Computed values

Mg3Ta3Nb3O11 (space group P3m1, No. 156) by HSE -> computed E_gap 1.28 eV
Rb5TaTl2As4 (space group Pnma, No. 62) by r²SCAN+rVV10 -> computed E_gap 1.79 eV
Sn2Ge3PI (space group Fdd2) by r²SCAN -> computed E_gap 0.11 eV
Ba4ZrAs4 (space group P21/c) by HSE -> computed E_gap 1.54 eV
CaCu2O2 (space group P41212) by r²SCAN+U -> computed E_gap 2.37 eV
Th3As4 (space group P4/nmm, No. 129) by HSE -> computed E_gap 0.00 eV [observed: Th3As4 (I-43d): band gap 0.43 eV (experimental value quoted from the Gmelin handbook)]
Mo3GeSi5 (space group Fmm2, No. 42) by GGA-PBEsol -> computed E_gap 0.00 eV
AgGaTeS (space group Pna21) by r²SCAN -> computed E_gap 1.14 eV